Computed values

Calculations on Bi2Te3-type In2Te3 in R-3m (+3% uniaxial strain along [11-20]) with TM yield a density of states within about 0.2 eV of the Fermi level of 0.263 states/eV per atom.
Calculations on Nb3Rh in Pm-3n (+1% uniaxial strain along [110], other dimensions held) with DFT-HSE06 yield a density of states within about 0.2 eV of the Fermi level of 0.389 states/eV per atom, an energy relative to the unstrained cell of 1.829 meV/atom and a uniaxial stress, positive in tension of 3.448 GPa.
Calculations on LaYCo in Immm (+1.6% uniaxial strain along [100], other dimensions held) with optB88-vdW yield a density of states within about 0.2 eV of the Fermi level of 0.985 states/eV per atom.
Calculations on Al3InN2As2 in P3m1 (+3.6% shear, axes [1-100] and [11-20]) with HSE12s yield a density of states within about 0.2 eV of the Fermi level of 0.034 states/eV per atom, an energy relative to the unstrained cell of 2.733 meV/atom and a shear stress of 1.387 GPa.
Calculations on Au in R-3m with HSE12s yield a density of states within about 0.2 eV of the Fermi level of 0.247 states/eV per atom and a mean Fermi velocity of 15.30 10⁵ m/s.
With DFT-PBEsol, we obtain for Sn2InNi3 in P6/mmm a density of states within about 0.2 eV of the Fermi level of 0.375 states/eV per atom, a shear modulus (Hill average) of 58.10 GPa, a Young's modulus (Hill average) of 151.3 GPa, an elastic constant C11 of 201.6 GPa, an elastic constant C12 of 101.8 GPa and an elastic constant C13 of 73.74 GPa.
With DFT-r2SCAN, we obtain for RuV5 in Cmmm ((100) biaxial strain, ε = +1.5%) a density of states within about 0.2 eV of the Fermi level of 0.993 states/eV per atom, an energy relative to the unstrained cell of 4.438 meV/atom and a mean in-plane stress, positive in tension of 3.333 GPa.
In experiments on unstrained Cu (Fm-3m), the plasma energy is 8.9 eV, the plasma energy is 8.8 eV (Drude fit to optical data) and the plasma energy is 9.3 eV (optical constants). Calculations on Cu (uniaxial strain ε = +2% along [001]) with MS0 yield a density of states within about 0.2 eV of the Fermi level of 0.291 states/eV per atom, a mean Fermi velocity of 11.09 10⁵ m/s, a Drude plasma energy (mean over directions) of 9.223 eV, a Drude plasma energy (in the basal plane) of 9.213 eV, a Drude plasma energy (along c) of 9.241 eV and a resistivity times mean free path, ρλ (mean over directions) of 6.461 10⁻¹⁶ Ω m².
Calculations on NiZr3O in Cmcm ((010) biaxial strain, ε = +1.5%) with optB88-vdW yield a density of states within about 0.2 eV of the Fermi level of 0.704 states/eV per atom.
With DFT (LDA), we obtain for PtMg2SrGe in I4mm a density of states within about 0.2 eV of the Fermi level of 0.463 states/eV per atom.
Calculations on CrV4 in R-3m (P = 12 GPa) with BEEF-vdW yield a density of states within about 0.2 eV of the Fermi level of 1.375 states/eV per atom.
Calculations on Ru4PtAl5 in P4/mmm (on the lattice of Co4PtAl5) with DFT-r2SCAN yield a density of states within about 0.2 eV of the Fermi level of 0.480 states/eV per atom.
With DFT (LDA), we obtain for AuTiSi2 in P4/mmm a density of states within about 0.2 eV of the Fermi level of 0.576 states/eV per atom and a mean Fermi velocity of 3.845 10⁵ m/s.
Calculations on AuTi2 in I4/mmm with AM05 yield a density of states within about 0.2 eV of the Fermi level of 0.507 states/eV per atom, a mean Fermi velocity of 3.805 10⁵ m/s, a shear modulus (Hill average) of 54.64 GPa, a Young's modulus (Hill average) of 145.9 GPa, an elastic constant C11 of 223.3 GPa and an elastic constant C12 of 75.36 GPa.
With HSE03+SOC, we obtain for PtZnAs in F-43m a density of states within about 0.2 eV of the Fermi level of 0.325 states/eV per atom, a mean Fermi velocity of 8.515 10⁵ m/s, a shear modulus (Hill average) of 13.53 GPa, a Young's modulus (Hill average) of 39.22 GPa, an elastic constant C11 of 146.1 GPa and an elastic constant C12 of 121.7 GPa.
With r²SCAN+D3(BJ), we obtain for ZrHfSe3Te in P3m1 (uniaxial strain ε = -1.5% along [1-100]) a density of states within about 0.2 eV of the Fermi level of 0.156 states/eV per atom, an energy relative to the unstrained cell of 1.980 meV/atom and a uniaxial stress, positive in tension of -1.522 GPa.
With WC, we obtain for Mo5Sc in C2/m ((001) biaxial strain, ε = +1.5%) a density of states within about 0.2 eV of the Fermi level of 0.682 states/eV per atom, an energy relative to the unstrained cell of 8.947 meV/atom and a mean in-plane stress, positive in tension of 5.803 GPa.
Calculations on ordered In0.875Al0.125 in P-6m2 with MS0 yield a density of states within about 0.2 eV of the Fermi level of 0.447 states/eV per atom.
With r²SCAN+D3(BJ), we obtain for Nb5W in C2/m a density of states within about 0.2 eV of the Fermi level of 1.163 states/eV per atom.
With DFT-r2SCAN, we obtain for TiTaN2 in Pmc2_1 a density of states within about 0.2 eV of the Fermi level of 0.387 states/eV per atom.
With DFT-HSE06, we obtain for ScPd2Zn in P4/mmm a density of states within about 0.2 eV of the Fermi level of 0.469 states/eV per atom and a mean Fermi velocity of 4.922 10⁵ m/s.
Calculations on Ta2HfS4Se2 in P-3m1 with DFT-r2SCAN yield a density of states within about 0.2 eV of the Fermi level of 0.462 states/eV per atom.
Calculations on Ti2W2C3 in Imm2 with r²SCAN+D3(BJ)-ATM+SOC yield a density of states within about 0.2 eV of the Fermi level of 0.370 states/eV per atom.
With DFT (LDA), we obtain for L12 Ir3Ta in Pm-3m a density of states within about 0.2 eV of the Fermi level of 0.359 states/eV per atom and a mean Fermi velocity of 6.269 10⁵ m/s.
Calculations on full-Heusler Fe2MnSi (uniaxial strain ε = +1.5% along [001]) with DFT (LDA) yield a density of states within about 0.2 eV of the Fermi level of 1.004 states/eV per atom, a mean Fermi velocity of 1.331 10⁵ m/s, a spin polarisation near the Fermi level of 94.93 % and a largest spin moment on one atom of 2.265 μB.
With HISS, we obtain for BeCdGe2Bi4 in I-4 a density of states within about 0.2 eV of the Fermi level of 0.023 states/eV per atom.
With WC, we obtain for TiCo2Pt in P4/mmm (-0.75% biaxial strain in the (001) plane) a density of states within about 0.2 eV of the Fermi level of 0.877 states/eV per atom, a mean Fermi velocity of 2.416 10⁵ m/s, a spin polarisation near the Fermi level of -72.54 % and a largest spin moment on one atom of 1.107 μB.
With LAK, we obtain for Au2YSi2 in I4/mmm a density of states within about 0.2 eV of the Fermi level of 0.216 states/eV per atom.
Calculations on RuTa in Pmmn (in the MoRu lattice) with WC yield a density of states within about 0.2 eV of the Fermi level of 1.165 states/eV per atom and a mean Fermi velocity of 3.833 10⁵ m/s.
Calculations on IrCoLaGe2 in I-4m2 with vdW-DF2 yield a density of states within about 0.2 eV of the Fermi level of 0.817 states/eV per atom.
Calculations on GaHg3Ba2 in Pmm2 (in the Ba2Ag3Ga lattice) with DFT-HSE06 (remark: doubtful) yield a density of states within about 0.2 eV of the Fermi level of 0.625 states/eV per atom.
With DFT-HSE06, we obtain for CuSr2O3 in Immm (+2% [001] uniaxial strain, lateral dimensions fixed) a density of states within about 0.2 eV of the Fermi level of 0.091 states/eV per atom, an energy relative to the unstrained cell of 3.533 meV/atom and a uniaxial stress, positive in tension of 3.764 GPa.